formula; symmetry; case; measured; theory; remark; result
SnMo3S8; P-6m2; -; -; GGA-PBEsol; -; electronic density of states near the Fermi level (within about 0.4 eV) 0.088 states/eV per atom
ZrS2; Pa-3; -; -; PBE+D3(BJ); -; calculated smallest direct gap 0.434 eV
ordered Ge0.1875Si0.8125; Pm; -; -; GGA-PBEsol; -; directionally averaged hole effective mass (harmonic mean) 0.185 m0
ordered CuGa0.5Al0.5O2; P2/m; -; -; GGA-PBEsol; -; electron band mass 0.54 m0
ordered Nb0.5Ta0.5VSi2; Pmmm; -; -; MACE-MPA-0 (machine-learned potential); -; average volume per atom 14.4 Å³/atom
ordered W0.5Mo0.5S1.5Se0.5; P3m1; +1% biaxial strain in the (0001) plane; -; HSE06@PBE; -; calculated smallest direct gap 1.504 eV
MoGeSi; P4/mmm; -; -; MACE-MPA-0 (machine-learned potential); -; average volume per atom 14.6 Å³/atom
indium(I) iodide; Cmcm; -1.6% uniaxial strain along [010]; unstrained InI (Cmcm): volume = 37.35 Å³/atom (diffraction); r²SCAN; -; average volume per atom 37.5 Å³/atom
rock salt tin selenide; Fm-3m; -; SnSe (alpha-SnSe, GeS type, orthorhombic Pnma): bulk modulus = 31.1 GPa (synchrotron powder XRD in DAC); r2SCAN+rVV10; -; bulk modulus B 60 GPa
YLuSi2O7; C2; +1% uniaxial strain along [001]; -; HSE06@PBE; -; calculated energy band gap 6.81 eV
Y4Sb2S3; P-43m; -; -; GGA-PBE; -; formation energy per atom -1.06 eV atom⁻¹
TeMoO6; P4/mmm; at 2.5 GPa; -; MS2; -; electronic density of states near the Fermi level (within about 0.2 eV) 0.045 states/eV per atom
MgZnO2; Pmn21; -1% uniaxial strain along [010]; -; rigid-ion Morse (force field); -; "total energy per atom referenced to zero strain 0.323 meV atom⁻¹; σ_uniaxial (tensile > 0) -0.886 GPa"
ordered Hf0.5Zr0.5S2; P-4m2; -; -; DFT-LDA; doubtful; average electronic part of the relative permittivity 14.71
CsTe2O6; Fd-3m; -; -; r²SCAN; -; electronic density of states near the Fermi level (within about 0.4 eV) 0.056 states/eV per atom
lanthanum scandate; P21/m; -; -; GGA-PBE; doubtful: it includes the strain energy of another functional's geometry; formation energy per atom -3.46 eV atom⁻¹